DFT results

Q: What does GGA-PBE give for LaLuAl2O6 (I-42m) (at 1.5 GPa)?
A: The volume per atom is 11 Å3/atom.

Q: What does PET-OMAD-S (machine-learned potential) give for Ga3AlO6 (R3, No. 146) (biaxially strained by +0.8% in the (10-10) plane)?
A: The volume per atom is 10 Å3/atom.

Task: estimate the PET-OMat-S (machine-learned potential) result for InAl (P4/mmm, No. 123) (uniaxial strain ε = +1.5% along [001]) (remark: doubtful: it relaxed to a cell whose proportions differ from the given one's by over 8%).
Answer: volume per atom 22 Å3/atom

Q: What does GGA-PBE give for TiSi2O6 (C222, No. 21) (P2 ordered phase, 67% dissimilar pairs)?
A: The volume per atom is 16 Å3/atom.

Q: What does PET-OMAD-S (machine-learned potential) give for InAlO3 (P63/mmc) (-1.5% biaxial strain in the (0001) plane)?
A: The volume per atom is 11 Å3/atom.

Task: estimate the GGA-PBEsol result for Sc2InGa2N5 (Immm) (at 6 GPa).
Answer: volume per atom 11 Å3/atom

Task: estimate the PET-OMAD-S (machine-learned potential) result for cubic CaTiO3 (Pm-3m).
Answer: volume per atom 11 Å3/atom
Experiment gives CaTiO3 (Pnma) a volume of 11.18 Å³/atom (diffraction).

Task: estimate the PET-OMAD-S (machine-learned potential) result for BiGaIr2 (P-6m2, No. 187).
Answer: volume per atom 19 Å3/atom

Task: estimate the GGA-PBE result for Sr2TiNbO6 (P4/mmm) (-1.6% uniaxial strain along [100]).
Answer: volume per atom 13 Å3/atom

Q: What does PBE+D3 give for zincblende CdSe?
A: The volume per atom is 29 Å3/atom.
In the lab, CdSe (P63mc) shows a volume of 28.05 Å³/atom (diffraction).

Q: What does MACE-MPA-0 (machine-learned potential) give for cubic BaTiO3 (Pm-3m) (+1.6% biaxial strain in the (001) plane)?
A: The volume per atom is 13 Å3/atom.
In experiments on unstrained BaTiO3 (Pm-3m), the volume is 12.86 Å³/atom (diffraction).

Q: What does GGA-PBE give for Sc2Co3Ga10 (P4/mbm)?
A: The volume per atom is 15 Å3/atom.

Task: estimate the MACE-MPA-0 (machine-learned potential) result for B1 NaCl.
Answer: volume per atom 23 Å3/atom
In the lab, it shows a volume of 22.19 Å³/atom (diffraction).

Task: estimate the Vashishta (force field) result for cubic InP (F-43m, No. 216) (biaxially strained by -4.5% in the (001) plane).
Answer: volume per atom 25 Å3/atom
Measurements on unstrained InP (F-43m) find a volume of 25.41 Å³/atom (diffraction).

Q: What does CHGNet 0.3.0 (machine-learned potential) give for GaCuS2 (P4/mmm, No. 123) (uniaxial strain ε = +1% along [001])?
A: The volume per atom is 17 Å3/atom.
When unstrained GaCuS2 (I-42d) is measured, the volume is 18.75 Å³/atom (diffraction).

Q: What does GGA-PBE give for ZnCdSeTe (R3m, No. 160) (biaxially strained by -0.8% in the (0001) plane)?
A: The volume per atom is 29 Å3/atom.